nickel(II) niobate in P4_2/mnm was studied in PBEsol, where its magnetic moment equals 0.2 μ_B/atom.

Within HSE06@PBE, GaAlSb2 in Cm is found to have a theoretical minimum direct band gap of 0.957 eV.

Within WC, CrFeAs2 in P-3m1 is found to have a mean density of states in a window of roughly ±0.2 eV centred on E_F of 0.649 states/eV per atom, an average v_F of 3.438 10⁵ m/s, a spin polarization near the Fermi level of 39.21 % and a largest atomic spin magnetic moment of 2.466 μB.

Within PBE, platinum dialuminide in I4/mmm is found to have a formation energy from the elements of -0.7 eV/atom. When PtAl2 (Fm-3m) is measured, the formation enthalpy is -252 kJ/mol (quoted from the de Boer and Pretorius compilations).